First-principles data

- Y₂WO₆ (yttrium oxytungstate) (Pbcn, #60): DFT-HSE06 volume 12.8 Å³ per atom [expt.: Y2WO6 (P212121): volume 13.01 Å³/atom (diffraction)]
- LiNiPO₄ (lithium nickel phosphate) (Imma, #74): r2SCAN+U volume 8.8 Å³ per atom [expt.: LiNiPO4 (Pnma): volume 9.81 Å³/atom (diffraction)]
- AlSbB₂O₆ (C2/c, #15): rev-vdW-DF2 volume 9.0 Å³ per atom
- Ca₂H₂Te (P3̄m1, #164): r2SCANh volume 21.3 Å³ per atom
- SnGe₂O₆ (Pbcn, #60): DFT-r2SCAN volume 10.0 Å³ per atom
- hexagonal antiperovskite BiBa₃N: DFT-r2SCAN volume 34.4 Å³ per atom
- Ag(C₃H₄N₂)₂(BF₄) (P1̄, #2): r2SCAN+D4 volume 10.4 Å³ per atom [expt.: volume 11.35 Å³/atom (293 K, diffraction)]
- GeSiB₃₁As₃₁ (R3m, #160): DFT-HSE06 volume 13.8 Å³ per atom